Calculated properties

Crystal & Space group & Functional & Volume [Å³ per atom] & measured \\
\hline
triclinic MgO12Pu3Tl2 & P-1, no. 2 & r2SCAN+U & 17 & - \\
tetragonal Ge3MgRh4Y2 & P-4m2, no. 115 & r2SCAN & 18 & - \\
tetragonal OsSi3Th & I4mm, no. 107 & r2SCAN & 18 & - \\
tetragonal SbSnZr & P4/nmm, no. 129 & r2SCAN & 24 & - \\
BaN2 & I4/mmm & r2SCAN & 19 & BaN2 (C2/c): volume 18.37 Å³/atom (295 K, diffraction) \\
monoclinic LaMn5O15Sr4 & C2/m, no. 12 & r2SCAN+U & 11 & - \\
orthorhombic In2RuSc5 & Pbam, no. 55 & r2SCAN & 22 & - \\
tetragonal Cu2La2O6Sr & I4/mmm, no. 139 & r2SCAN & 13 & - \\
Ni4Cu2Al & P21/m & r2SCAN & 11 & - \\
rhombohedral Ag2CaCl6Hg & R3, no. 146 & r2SCAN+rVV10 & 25 & - \\
tetragonal RuZn3Zr4 & P4/mmm, no. 123 & r2SCAN & 18 & - \\
trigonal EuO9Ra3Ta2 & P-3m1, no. 164 & r2SCAN & 16 & - \\